Simulation summary

| formula | symmetry | case | theory | remark | result | experimental value |
|---|---|---|---|---|---|---|
| rhombohedral In$_{2}$Ga$_{3}$PSb$_{4}$ | R3m | under biaxial strain of -1% in the (10-10) plane | DFT (PBE) | - | volume 30.3 Å3/atom | - |
| C15 ScNi$_{2}$ | - | under biaxial strain of -1% in the (001) plane | DFT (PBEsol) | - | ρ 6.882 g cm⁻³; mean nearest-neighbour distance 2.524 angstrom; minimum first-shell distance around Ni 2.385 angstrom; longest Ni–X distance (X = first-shell neighbor) 2.410 angstrom; out-of-plane strain ε$_{⊥}$ for the (001) orientation 1.109 % | - |
| hexagonal BaBe$_{3}$O$_{4}$ | P-62c | - | DFT (r2SCAN) | - | bulk modulus B 144 GPa | - |
| Sn3SiO8 | Pmm2 | - | DFT (PBEsol) | - | volume 11.1 Å3/atom | - |
| B2 CoFe | - | P = 7.5 GPa | DFT (r2SCAN) | doubtful | Fermi-surface average of v$_{F}$ 5.768 10⁵ m/s | - |
| tetragonal SrPr$_{2}$MnO$_{5}$ | I4/mcm | - | PBE+U | - | formation enthalpy -3.12 eV atom⁻¹ | - |
| tetragonal In$_{2}$AsSb | P-4m2 | - | DFT (LDA) | - | volume 23.9 Å3/atom | - |
| In2NP | P-6m2 | - | optB88-vdW | - | volume 25.5 Å3/atom | - |
| W3NbS7Se | P3m1 | -1% biaxial strain in the (0001) plane | r²SCAN+D3(BJ) | - | out-of-plane strain ε$_{⊥}$ for the (0001) orientation 0.350 % | - |
| A-type La$_{2}$O$_{3}$ | - | - | DFT (r2SCAN) | - | G$_{Hill}$ 39.57 GPa; Hill-averaged Young's modulus 107.2 GPa; C$_{11}$ 211.1 GPa; C$_{12}$ 129.6 GPa; C$_{13}$ 85.72 GPa | - |
| cubic BaSrTi$_{2}$O$_{6}$ | Fm-3m | - | DFT (PBEsol) | - | calculated energy band gap 1.77 eV | BaSrTi2O6 (alloy, Pm-3m): band gap 3.46 eV (film, optical absorption edge) |
| hexagonal CuNi | P-6m2 | - | DFT (PBE) | - | Fermi-surface average of v$_{F}$ 3.303 10⁵ m/s | - |